DFT results

Compound; Symmetry; Method; Remark; Formation energy from the elements [eV per atom]; experiment
In6P3BiSb2; P3m1; PBEsol; -; -0.05; -
IrZn6; Fm-3m; HSE06; doubtful: it includes the strain energy of another functional's geometry; -0.17; -
Pd2In3; P-3m1; r2SCAN; -; -0.56; formation enthalpy = -285 kJ/mol, or -0.5908 eV/atom (300 K, high-temperature direct drop calorimetry)
FePtRhGe; F-43m; HSE06; doubtful; -0.40; -
La2SrSnO6; R-3; PBEsol; -; -2.87; -
AuIn4; Ccce; r2SCAN+SOC; doubtful: it includes the strain energy of another functional's geometry; -0.17; -
SrPd2GeP; I4mm; MACE-MPA-0 (machine-learned potential); -; -0.77; -
CaCu2Al3; P6/mmm; r2SCAN+SOC; -; -0.36; -
HfPdAuGa; F-43m; r2SCAN+rVV10; -; -0.58; -
NaLi2TaO4; C2/m; PBEsol; -; -2.39; -
β-vanadium pentoxide; -; LDA; doubtful: it includes the strain energy of another functional's geometry; -2.60; V2O5 (Pmmn): formation enthalpy = -373 kcal/mol (298 K)
HfTaCSb; P6_3mc; PET-OMat-S (machine-learned potential); -; -0.55; -
CdPbS2; P4/mmm; LAK; -; -0.70; -
NbV3CN3; P3m1; r2SCAN+D3(BJ)-ATM; -; -1.04; -
In2Al2PSb3; R3m; r2SCAN+rVV10; doubtful: it includes the strain energy of another functional's geometry; -0.24; -
Sc4AsP2Bi; P2/m; SCAN+rVV10; -; -1.40; -
Pb6STe5; P-3m1; PBEsol; -; -0.40; -
Ta4Nb5; P-3m1; TM; doubtful: it includes the strain energy of another functional's geometry; 0.00; -
K2LiI2Br; Immm; MS2; doubtful: it includes the strain energy of another functional's geometry; -1.61; -
Pb5SSe2Te2; R3m; PET-OMAD-S (machine-learned potential); -; -0.46; -
Ac2NTeI; C2/m; r2SCAN+D3(BJ); -; -1.84; -
Sc4SnSiO4; Cmmm; PBEsol; -; -2.45; -
Zr2ZnN; R-3m; optB88-vdW; -; -1.10; -
zinc pyrophosphate; C2/c; r2SCAN; -; -2.18; formation enthalpy = -600 kcal/mol, or -2.365 eV/atom (single crystal, 298.15 K)
CsScS2; C2/c; r2SCAN+SOC; -; -1.89; -
ZrAl2Si; Cmcm; HSE06; -; -0.47; -
Mg2Mn2SeTe3; P-4m2; r2SCAN; not the ground state; -0.89; -
Ba2CoIn; R3m; PBEsol; -; 0.03; -
magnesium orthosilicate; Fd-3m; r2SCAN; -; -3.08; formation enthalpy = -2133.2 kJ/mol (γ (spinel), 298 K, assessed from calorimetry and phase equilibria)
Y4O; Pm-3m; r2SCAN; -; -1.16; -
Ti2MoPd; Fm-3m; OFR2; -; -0.40; -
Al4N3P; Pmm2; LDA; -; -1.29; -